Compound  Symmetry  System  experiment  Method  Remark  Result
Ba6ZrSnO2  P4/mmm  +1% uniaxial strain along [001]  -  GGA-PBEsol  -  D(E) averaged from about 0.2 eV below to about 0.2 eV above EF 1.180 states/eV per atom
tetragonal ScGaAlN3  I4mm  under biaxial strain of -2% in the (001) plane  -  GGA-PBEsol  -  lattice parameter a 2.987 Å; lattice constant c 12.85 Å; D_calc 5.320 g/cm^3; average nearest-neighbour interatomic distance 2.046 Å; shortest center-to-vertex distance in the Sc coordination polyhedron 2.115 Å; longest center-to-vertex distance in the Sc coordination polyhedron 2.225 Å
rhombohedral YGaO3  R-3c  -  -  GGA-PBE  without LO-TO splitting  highest phonon wavenumber at q = 0 (without LO–TO splitting) 671 cm⁻¹
monoclinic Ni3Cu3Sn2  Pm  shear strain of +4.5% between the [010] and [001] directions  -  GGA-PBEsol  -  average nearest-neighbour interatomic distance 2.544 Å; shortest center-to-vertex distance in the Sn coordination polyhedron 2.576 Å; longest center-to-vertex distance in the Sn coordination polyhedron 2.736 Å
cubic ZrNbFe4  F-43m  -  -  LAK  doubtful: it includes the strain energy of another functional's geometry  formation energy from the elements 0.07 eV/atom
hexagonal MoSeTe  P-6m2  (0001)-plane biaxial strain: +1.5%, cell clamped out of plane  -  LDA  -  direction-averaged hole mass mh (harmonic mean) 0.929 m_0
LaYCo4Au4As4  Pm  +2% uniaxial strain along [100]  -  LDA  -  magnetic moment 0.04 μ_B/atom
CuPt-ordered InGaP2  R3m  -  InGaP2 (alloy, F-43m): highest zone-centre phonon 372 cm⁻¹ (infrared transmission)  PBE+D3(BJ)  without LO-TO splitting  highest phonon wavenumber at q = 0 (without LO–TO splitting) 354 cm⁻¹
ZrTaSi2  P4/mmm  -  -  r²SCAN  -  incompressibility 140 GPa
Pd  Fm-3m  -  -  GGA-PBEsol  -  D(E) averaged from about 0.2 eV below to about 0.2 eV above EF 2.142 states/eV per atom; Fermi-surface average of vF 2.975 10⁵ m/s
Ti8C5  R-3m  -  -  GGA-PBE  -  D(E) averaged from about 0.4 eV below to about 0.4 eV above EF 0.508 states/eV per atom
tetragonal BaCaNb2O6  P4/mmm  -  -  optB86b-vdW  doubtful  D(E) averaged from about 0.2 eV below to about 0.2 eV above EF 0.248 states/eV per atom
CuAu-ordered GaAlN2  P-4m2  -3% uniaxial strain along [001]  -  revPBE+D3(BJ)  -  calculated minimum direct energy gap 3.038 eV
monoclinic Pt7NiGeSi7  Pm  uniaxial strain ∥ [010]: +2.4%  -  GGA-PBE  -  volume 15.3 Å³ per atom
rhombohedral SiSn  R3m  under biaxial strain of -2% in the (0001) plane  -  PET-OMat-S (machine-learned potential)  -  strain energy 8.969 meV per atom; mean in-plane stress (negative in compression) -2.667 GPa
Ni3In2Bi2  C2/m  +3% biaxial strain in the (100) plane  -  CHGNet 0.3.0 (machine-learned potential)  -  volume 20.1 Å³ per atom
triclinic Mo6PbSe4S4  P-1  -  -  GGA-PBEsol  doubtful: it includes the strain energy of another functional's geometry  formation energy from the elements -0.65 eV/atom
rhombohedral Ge3Si5C5Sn3  R3m  under biaxial strain of +3% in the (0001) plane  -  GGA-PBEsol  -  D(E) averaged from about 0.4 eV below to about 0.4 eV above EF 0.100 states/eV per atom
rhombohedral Al5PAs4  R3m  under biaxial strain of +1% in the (0001) plane  -  revTPSS  -  effective mass of electrons 0.31 m_0
trigonal TiW3CN3  P3m1  -  -  PET-OMat-S (machine-learned potential)  -  incompressibility 327 GPa
orthorhombic SiCO4  Cmmm  -  -  LDA  without LO-TO splitting  highest phonon wavenumber at q = 0 (without LO–TO splitting) 1002 cm⁻¹
monoclinic WMoO6  P2_1/m  under biaxial strain of -1% in the (001) plane  -  GGA-PBEsol  -  lattice parameter a 3.924 Å; cell length b 5.249 Å; lattice constant c 10.70 Å; D_calc 5.663 g/cm^3; average nearest-neighbour interatomic distance 1.818 Å; shortest center-to-vertex distance in the O coordination polyhedron 1.719 Å
tetragonal Ti2CS2  I4/mmm  -  -  LDA  doubtful: it relaxed to a cell whose proportions differ from the given one's by over 8%  volume 16.0 Å³ per atom
MgCr2O4  Cmc21  +0.5% uniaxial strain along [001]  unstrained MgCr2O4 (Fd-3m): volume 10.33 Å³/atom (diffraction)  GGA-PBE  -  volume 9.6 Å³ per atom